First-principles data

| Crystal | Symmetry | Theory | Mean atomic volume [Å^3/atom] | experiment |
|---|---|---|---|---|
| Heusler Ni₂HfAl | Fm3̄m | PET-OMat (a learned potential that was trained on PBE), at its own relaxed structure and not DFT's | 14.0 | - |
| B2 RuGa | - | GGA-PBEsol | 13.4 | volume = 13.64 Å³/atom (diffraction) |
| Mg₁₀Si₃O₁₄(OH)₄ | Pnn2 | r²SCAN+rVV10 | 8.8 | volume = 8.94 Å³/atom (diffraction) |
| LaB₆ (lanthanum hexaboride) | Pm3̄m | optB88-vdW | 10.2 | volume = 10.26 Å³/atom (diffraction) |